[MACE-MPA-0 (machine-learned potential)] Sc-Pt-Ag compound ScPt6Ag [P4/mmm], (001) biaxial strain, ε∥ = +1.6%, ε⊥ = 0: energy relative to the unstrained cell = 9.326 meV/atom, mean in-plane stress, positive in tension = 5.572 GPa
[r2SCAN+D3(BJ)] C5H10N10O2 [P-1], at 1 GPa: volume = 9.4 Å³/atom; vs expt.: C5H10N10O2 (P-1) at ambient pressure: volume = 10.41 Å³/atom (100 K, diffraction)